Computed values

formula  space group  case  functional  result  lab value
ScInN2  P4/mmm  -  PET-OMAD-S (machine-learned potential)  lowest optical phonon at the zone centre (negative if imaginary) 154.0 cm⁻¹  -
AlB2-type ScB2  P6/mmm  3 GPa  r2SCAN  volume 9.9 Å³ per atom  ScB2 (P6/mmm) at ambient pressure: volume 10.08 Å³/atom (diffraction)
Rb2SiF6  Fm-3m  -  LDA  volume 14.5 Å³ per atom  -
Lu  P63/mmc  -  r2SCAN  volume 29.0 Å³ per atom  volume 29.69 Å³/atom (diffraction)
BeHgS2  P-4m2  -  PBEsol  mean electron effective mass 0.16 electron masses  -
NiCuGa  P3m1  -  PET-OMat-S (machine-learned potential)  volume 12.6 Å³ per atom  -
hexagonal LaCl3  -  (0001) in-plane biaxial strain of -3%  PET-OMat-S (machine-learned potential)  energy relative to the unstrained cell 6.762 meV/atom; mean in-plane stress, positive in tension -1.337 GPa  -
AuPd2Sn  P-6m2  -  r2SCAN  formation energy -0.21 eV per atom  -